Computed values

1. Ag1 As1 Ga2 P4 Si2 (space group P1, #1): HSE BTE-calculated κ_latt in the direction of easiest heat flow at room temperature (DFT-HSE06) 13.31 W m-1 K-1, HSE06 lattice thermal conductivity for 50 nm grains normalized to the bulk value at room temperature 22 %
2. Pd3 Pt1 Rb2 Se6 (space group P-3m1, #164): r2SCAN+rVV10 net magnetization 0.0 μB/atom
3. NaC6 (space group Immm), spin-orbit: if heavy: anisotropic Eliashberg theory in r2SCAN anisotropic Eliashberg Tc (r2SCAN, with any spin-orbit correction) 33.6 K
4. Ge2 Mg1 Mn1 O6 (space group R3, #146): r2SCAN+U maximum magnetic moment on an individual atom 4.14 μ_B, magnetization 0.00 T, ferromagnetic stabilization energy relative to the lowest competing magnetic order -3 meV per magnetic atom
5. wurtzite CdSe (space group P63mc): HSE V/N 29 Å³/atom; vs experimental value: volume 28.05 Å³/atom (diffraction)
6. La1 S1 Te1 (space group P4/nmm, #129): r2SCAN, from the optical spectrum ωp,intra 5.28 eV
7. Ba1 O8 Si2 Sr3 (space group P21, #4): r²SCAN net magnetization 0.0 μB/atom
8. Ga4 P4 S1 Zn1 (space group R3m, #160), temperature: 300, grain: 20: r²SCAN r2SCAN Boltzmann-transport lattice thermal conductivity κl along the best-conducting direction at room temperature 36.78 W m-1 K-1, average LTC at room temperature excluding isotope scattering, from r2SCAN Boltzmann transport calculations 36.70 W m-1 K-1, four-phonon contribution to the total scattering rate of heat-carrying phonons at room temperature (BTE, r2SCAN) 10.1 %, phonon mean-free-path at a normalised accumulated thermal conductivity of 0.5 at room temperature (Peierls–Boltzmann equation, r²SCAN) 446.7 nm, r2SCAN phonon thermal conductivity in the a direction at room temperature from Boltzmann transport theory 36.78 W m-1 K-1, b-axis lattice thermal conductivity at room temperature from the Boltzmann transport equation with r2SCAN 36.78 W m-1 K-1
9. SrMg2Al2N4 (space group P4/m): HSE formation enthalpy -1.1 eV atom⁻¹
10. trirutile zinc antimonate: strained cells' levels (r2SCAN, without spin-orbit coupling) electron deformation potential 9.9 eV
11. B1 H3 N3 Nd1 (space group P63/m, #176): HSE (remark: 4f levels left out) calculated band gap 3.8 eV
12. Mo3 N1 O3 (space group P63/m, #176), gap: HSE06: Meep, on r2SCAN mask's best-focus shift between two pitches 9.7 nm, dense L/S contrast of the mask 99.9 %